## GeSnS2Se2 [P3m1]
GGA-PBEsol results
remark: doubtful: so small a gap may close between the k-points
calculated electronic band gap: 0.02 eV

## In4AlP5 [R3m]
LDA results
volume: 23.9 Å³/atom

## orthorhombic In3PSb2 [Imm2], +1.5% uniaxial strain along [100], other dimensions held
revPBE+D3 results
E_strained − E_unstrained: 1.842 meV per atom
longitudinal stress in uniaxial tension (+) or compression (−): 1.196 GPa

## rhombohedral VNiF [R3m], -2.25% biaxial strain in the (0001) plane
GGA-PBE results
near-Fermi-level density of states (DOS, window half-width ≈ 0.2 eV): 0.921 states/eV per atom
Fermi velocity averaged over the Fermi surface: 2.750 10⁵ m/s
E_strained − E_unstrained: 12.29 meV per atom
direction-averaged in-plane stress σ_ip (positive for tension): -7.736 GPa

## trigonal ordered Cd0.5Zn0.5S [P3m1]
GGA-PBE results
volume: 23.0 Å³/atom

## ZrS2, sheet
GGA-PBEsol results
in-plane ⟨Y_2D⟩: 77.60 N/m

## wurtzite SiGe [P63mc]
GGA-PBEsol results
unit-cell parameter a: 3.913 Å
c-axis length: 6.462 Å
crystal density: 3.903 g cm⁻³
average distance from each atom to its closest neighbor: 2.401 Å
d_min(Ge–first shell): 2.401 Å
distance from Ge to its farthest first-shell neighbor: 2.418 Å

## InGa3Sb4 [Amm2]
PET-OMat-S (machine-learned potential) results
compression modulus: 42 GPa

## orthorhombic Pd2NiCd [Pmm2], no spin
LDA+SOC results
remark: doubtful
near-Fermi-level density of states (DOS, window half-width ≈ 0.4 eV): 0.947 states/eV per atom

## TiTaC2 [R-3m]
GGA-PBEsol results
near-Fermi-level density of states (DOS, window half-width ≈ 0.2 eV): 0.294 states/eV per atom
Fermi velocity averaged over the Fermi surface: 6.744 10⁵ m/s

## rhombohedral ZnHgSeTe [R3m]
GGA-PBE results
crystal density: 6.526 g cm⁻³
average distance from each atom to its closest neighbor: 2.645 Å
unit-cell parameter a: 4.377 Å
c-axis length: 21.74 Å
average Zn-site bond length (4 nearest neighbors): 2.629 Å

## Rh2O3(III)-type In2O3, -1.5% biaxial strain in the (001) plane
PET-MAD-S 1.6 (machine-learned potential) results
volume: 12.3 Å³/atom
experiment: unstrained In2O3 (R-3c): volume 12.61 Å³/atom (diffraction)

## LiHF2 [R-3m]
r²SCAN results
volume: 8.3 Å³/atom

## hexagonal Mg2Ni [P6222], -1.2% biaxial strain in the (11-20) plane
GGA-PBE results
unit-cell parameter a: 5.163 Å
c-axis length: 13.04 Å
crystal density: 3.516 g cm⁻³
average distance from each atom to its closest neighbor: 2.630 Å
d_min(Mg–first shell): 2.627 Å
distance from Mg to its farthest first-shell neighbor: 3.393 Å
experiment: unstrained Mg2Ni (Mg2Ni type, P6222): density 3.46 g/cm³; unstrained Mg2Ni (hexagonal, P6222): a = 5.212, c = 13.247 Å

## hexagonal Mn5Si3
GGA-PBEsol results
net magnetic moment μ: 1.39 μ_B/atom

## YHg [Pm-3m]
GGA-PBE results
crystal density: 9.277 g cm⁻³
average distance from each atom to its closest neighbor: 3.229 Å
unit-cell parameter a: 3.728 Å
average Y-site bond length (8 nearest neighbors): 3.229 Å
experiment: a = 3.68 Å (diffraction)

## monoclinic YGaO3 [C2/m]
r²SCAN results
remark: doubtful: it includes the strain energy of another functional's geometry
ΔH_f: -2.87 eV/atom

## BN, 2D sheet
r²SCAN+D4 results
lowest zone-centre optic mode frequency (negative when imaginary): 828.5 1/cm

## tetragonal Cs4LiFeBr8 [P4/mmm], +1.5% biaxial strain in the (001) plane
GGA-PBEsol results
maximum spin magnetic moment on a single atom: 2.534 Bohr magnetons
E_strained − E_unstrained: 0.658 meV per atom
direction-averaged in-plane stress σ_ip (positive for tension): 0.185 GPa

## orthorhombic Mn3Co [Cmmm]
GGA-PBE results
remark: doubtful
net magnetic moment μ: 0.87 μ_B/atom

## Ga2AlB3N6 [R3], at 3 GPa
rev-vdW-DF2 results
unit-cell parameter a: 4.902 Å
c-axis length: 18.24 Å
crystal density: 3.712 g cm⁻³
average distance from each atom to its closest neighbor: 1.559 Å

## monoclinic CdSn5S6 [Pm], -0.75% biaxial strain in the (010) plane
r²SCAN results
effective mass of electrons: 0.39 m0

## EuPbS2 [R-3m], -4.5% biaxial strain in the (0001) plane
r²SCAN results
maximum spin magnetic moment on a single atom: 6.524 Bohr magnetons

## tetragonal ordered Ge0.5Sn0.5O2 [P-4m2]
rigid-ion Morse (force field) results
volume: 11.3 Å³/atom